When hexagonal BeZrSi (P63/mmc, No. 194) ((11-20) in-plane biaxial strain of -3%, no out-of-plane cell relaxation) is calculated with HSEsol, the calculated Eg is 0.00 eV.
We ran HSE06@PBE on YLuSi2O7 (C2) (-1.6% uniaxial strain along [001]) and found that its calculated Eg is 6.58 eV.
Experimentally, K2PdC2 (P-3m1) has an optical gap of 2.55 eV (at the absorption edge's inflection point, at an unstated temperature, by diffuse reflectance, on a powder). We ran hybrid DFT (HSE06) on K2PdC2 (P-3m1) and found that its calculated Eg is 2.26 eV.
When orthorhombic TaLaSr2O6 (Pmm2, No. 25) (external pressure of 2 GPa) is calculated with DFT (r2SCAN), the calculated Eg is 2.90 eV.
We ran DFT-LDA on monoclinic W2GeSiO8 (C2/m, No. 12) and found that its calculated Eg is 0.00 eV.
When monoclinic K2S2O4ClF (Pm, No. 6) is calculated with DFT (PBEsol), the calculated Eg is 1.79 eV.
When InSc2AlN4 (P3m1) is calculated with DFT (r2SCAN), the calculated Eg is 2.32 eV.
We ran DFT (PBEsol) on monoclinic Nb4Ta2CN2 (C2, No. 5) (+1% strain along [001], no Poisson relaxation) and found that its calculated Eg is 0.00 eV.
We ran DFT (PBEsol) on tetragonal Zr2SnCaO6 (P4/mmm, No. 123) and found that its calculated Eg is 2.56 eV.
When a free-standing 2D crystal of Sb2SeTe2 (isotropic in-plane strain of +2%) is calculated with HSE06@PBE, the calculated Eg is 1.03 eV.
We ran DFT (PBE) on a free-standing 2D crystal of MoO3 and found that its calculated Eg is 1.88 eV.
When unstrained Al2SiO5 (Pnma) is measured, the band gap is 9.1 eV (single crystal, XPS valence edge plus core-level electron energy loss onset). We ran HSE06@PBE on sillimanite (Al2SiO5) (Pnma, No. 62) ((100) in-plane biaxial strain of +1.6%, no out-of-plane cell relaxation) and found that its calculated Eg is 6.79 eV.
We ran TPSS on Sr2TiBiO6 (P4/mmm) (on the lattice of Sr2TiTaO6) and found that its calculated Eg is 0.00 eV.
We ran DFT (PBEsol) on orthorhombic Co2MoB4 (Immm, No. 71) (biaxially strained by -1.5% in the (010) plane) and found that its calculated Eg is 0.00 eV.
When trigonal ordered Ga0.5Al0.5N (P3m1, No. 156) is calculated with HSE06@PBE, the calculated Eg is 3.86 eV.
We ran PBE+U on cubic perovskite GeTiO3 and found that its calculated Eg is 1.90 eV.